- Ru3PtAl4 (Pmmm), Ga substituting for Al (next to 6 Al, 2 Pt and 6 Ru), 1 in 16: PET-OMAD-S (machine-learned potential) substitution energy 0.7 eV
- LaYZn2In2 (P-3m1), (11-20) surface, 7.0 Å film: HSE density of states within about 0.2 eV of the Fermi energy 0.748 states/eV per atom
- (100) Hg1 S3 Se2 Zn4 surface (Imm2, No. 44), 7.9 Å film: HISS (remark: doubtful: it includes the strain energy of another functional's geometry) surface energy 0.4 J m-2
- (001) monoclinic cesium tin trichloride surface, 15.3 Å film: LDA calculated VBM–CBM gap 2.6 eV [experiment: CsSnCl3 (P21/c): optical gap = 3.33 eV (at room temperature, by UV-visible absorption spectroscopy, on a powder)]
- Cr1 Ga1 Ta6 (Pm-3, No. 200): AM05 (remark: doubtful: it includes the strain energy of another functional's geometry) formation energy from the elements 0.0 eV atom⁻¹
- B1 Ir2 Ni1 Sc1 (P4/mmm, No. 123), neutral Ni-on-Sc antisite, 30-atom cell: r²SCAN total magnetic moment per cell 2.522 μB, maximum spin magnetic moment on a single atom 1.439 μB
- TiAl2 (Cmmm): r²SCAN lattice parameter a 3.917 Å, b lattice parameter 12.09 Å, c-axis lattice parameter 3.982 Å [experiment: a = 3.959, b = 12.094, c = 4.032 Å (diffraction, on the paper's own axes)]
- Ag5 Al4 (I4/mmm, No. 139), neutral C interstitial, 27-atom cell, Al-rich: r2SCAN+D3(BJ) ΔEf 1.9 eV
- OsTe2 (Pnnm), (010) surface, 9.6 Å film: MACE-MPA-0 (machine-learned potential) surface energy 0.8 J m-2
- (11-20) Au2 Bi2 In1 Sb1 surface (R3m, No. 160), 9.4 Å film: HSE work function Φ 4.3 eV
- Sr2NiH5 (I4mm), neutral Sr interstitial, 32-atom cell, from the pure elements: AM05 (remark: doubtful: it includes the strain energy of another functional's geometry) ΔEf 2.0 eV
- C2 Ge7 Si7 (P1, No. 1), Co dopant on a Si site (site 2 of 7), 1 in 14: r²SCAN substitution energy 0.9 eV
- (110) Al1 Ru3 Ta4 surface (P4/mmm, No. 123), 10.6 Å film: r²SCAN density of states within about 0.2 eV of the Fermi energy 0.516 states/eV per atom
- O6 Rh2 Sr1 (P-31m, No. 162), Pt dopant on a Rh site, 1 in 6: MS-B86bl density of states within about 0.4 eV of the Fermi energy 0.602 states/eV per atom, spin polarization near EF -3.84 %, total magnetic moment per cell 7.016 μB, maximum spin magnetic moment on a single atom 0.681 μB
- Pt4 Ru5 (I4/mmm, No. 139): mBEEF density of states within about 0.2 eV of the Fermi energy 0.817 states/eV per atom
- B1 Ga2 N3 (Amm2, No. 38): RPA@r2SCAN (remark: doubtful: the cell and its end members may not have kept one structure) mixing energy relative to BN and GaN in the P-6m2 structure 81.81 meV atom⁻¹
- monoclinic lanthanum phosphate, neutral O monovacancy (site 3 of 4), 24-atom cell, from the pure elements: r2SCAN+rVV10 ΔEf 5.1 eV
- As4 Sc5 Se1 (I4/m, No. 87): HSE (remark: doubtful: it includes the strain energy of another functional's geometry) formation energy from the elements -1.7 eV atom⁻¹
- Mo1 Pt4 (I4/m, No. 87): MEAM (force field) stiffness matrix element C44 86.85 GPa, Voigt-Reuss-Hill Poisson ratio ν_VRH 0.386, polycrystalline longitudinal sound velocity 4.291 km/s, vt (polycrystal) 1.847 km/s, ΘD (elastic) 252.4 K
- chalcopyrite silver aluminium sulfide, Bi dopant on a S site, 1 in 16: DD-RSH-CAM (remark: doubtful) calculated largest Eg near the Fermi energy 1.384 eV [experiment: undoped AgAlS2 (chalcopyrite, I-42d): band gap = 3.13 eV]
- (010) Al6 Ni1 Ru3 surface (Amm2, No. 38), 8.6 Å film: EV93 work function Φ 4.2 eV
- CsCuCdSe2 (Cmme): r²SCAN calculated VBM–CBM gap 2.1 eV
- As3 Mo4 P1 (Pm, No. 6), Ni dopant on an As site (site 1 of 3), 1 in 12: GGA-PBEsol substitution energy 1.4 eV
- C5 Mo1 Nb1 W3 (P3m1, No. 156): LAK density of states within about 0.4 eV of the Fermi energy 0.281 states/eV per atom